Simulation summary

RuGeO4 in Cmmm by SevenNet-l3i5 (machine-learned potential) => formation energy per atom -1.24 eV per atom
InGa2AlSbAs3 in Cm by PBE+D3 (remark: doubtful: it includes the strain energy of another functional's geometry) => formation energy per atom -0.29 eV per atom
AsP in R3m by MACE-MPA-0+D3(BJ) (machine-learned potential) (remark: doubtful: it relaxed to a cell whose proportions differ from the given one's by over 8%) => formation energy per atom 0.06 eV per atom
WMoC2 in P-6m2 by BLYP (remark: doubtful: it includes the strain energy of another functional's geometry) => formation energy per atom -0.21 eV per atom
Al2Ga4N4SbP in Cm by MACE-MPA-0 (machine-learned potential) => formation energy per atom -0.39 eV per atom
Li4Zn4As3P in P-43m by DFT-LDA => formation energy per atom -0.54 eV per atom
FeB-type TiSi in Pnma by PBE+D2 (remark: doubtful: it includes the strain energy of another functional's geometry) => formation energy per atom -0.82 eV per atom; vs experimental value: formation enthalpy = -143 kJ/mol (mass spectrometry)
Co2ThSi2 in I4/mmm by MACE-MPA-0 (machine-learned potential) => formation energy per atom -0.81 eV per atom
SiSbAsO7 in P6_3 by r²SCAN => formation energy per atom -1.69 eV per atom
ordered Ga0.5Al0.5P in Pmn2_1 by MACE-MPA-0+D3(BJ) (machine-learned potential) => formation energy per atom -0.49 eV per atom
ordered Ta0.5Nb0.5Sn2Se6, 2D slab by PET-MAD-S 1.6 (machine-learned potential) => formation energy per atom -0.54 eV per atom
RbHInBP2O9 in P-1 by RPBE (remark: doubtful: it includes the strain energy of another functional's geometry) => formation energy per atom -1.97 eV per atom